Simulation summary

Co2PdPt2 (space group P4/mmm, tetragonal) | r2SCAN | theoretical band gap 0.00 eV
RbCdP7 (space group P321, trigonal) | HSE06 | theoretical band gap 2.82 eV
LiCr(CO3)2 (space group R-3, rhombohedral) | r2SCAN | theoretical band gap 2.99 eV
CuZnBS3 (space group Cc, monoclinic) | HSEsol | theoretical band gap 2.78 eV
Co3Te2Se2 (space group C2/m, monoclinic) | r2SCAN+rVV10 | theoretical band gap 0.00 eV
ordered K0.2Na0.8Cl (space group I4/mmm, tetragonal) | HSE06 | theoretical band gap 6.41 eV
CaPtSc2O5 (space group Cmcm) | HSE06 | theoretical band gap 3.01 eV
Na2Mn3C9Cl8 (space group P-3m1, trigonal) | r2SCAN+rVV10 | theoretical band gap 0.07 eV
CoIBr (space group I212121) | PBE0 | theoretical band gap 4.30 eV
Sr3Mg9As8 (space group P-3m1) | HSE06 | theoretical band gap 1.56 eV
TlWSe2Cl (space group Pca2_1, orthorhombic) | r2SCAN+rVV10 | theoretical band gap 1.68 eV
TaBe3B2 (space group P6/mmm) | PBE | theoretical band gap 0.00 eV
Li5Cu3Re8O32 (space group P3, trigonal) | HSE06 | theoretical band gap 3.31 eV
Cu2NiO3 (space group C2/c, monoclinic) | r2SCAN | theoretical band gap 0.57 eV
CsTl3F4 (space group R3m) | an optimally tuned hybrid with spin-orbit coupling | theoretical band gap 4.76 eV
SrGaSnH (space group P3m1, trigonal) | r2SCAN | theoretical band gap 0.76 eV
TlYCdTe3 (space group R3m) | r2SCAN+rVV10 | theoretical band gap 1.12 eV
TiCrH4 (space group R-3m, rhombohedral) | HSE06 | theoretical band gap 0.00 eV
Pd3P2S8 (space group P-3m1, trigonal) | HSE06 | theoretical band gap 2.65 eV; vs measured: band gap = 2.0 eV (trigonal layered kagome, single crystal, optical transmittance)
kaliochalcite (KCu2H3O2(SO4)2) | r2SCAN | theoretical band gap 1.51 eV
Sr11Bi3N3Te2 (space group P4/mmm, tetragonal) | r2SCAN+rVV10 | theoretical band gap 0.00 eV
Tm3Pt (space group Pm-3m) | PBE (remark: 4f levels left out) | theoretical band gap 0.00 eV
BaZrS3 (space group Pm-3m) | r2SCAN+rVV10 | theoretical band gap 0.77 eV; vs measured: BaZrS3 (Pnma): band gap = 1.94 eV (powder)
CsSrH3 (space group Pm-3m) | DD-RSH-CAM with spin-orbit coupling | theoretical band gap 5.38 eV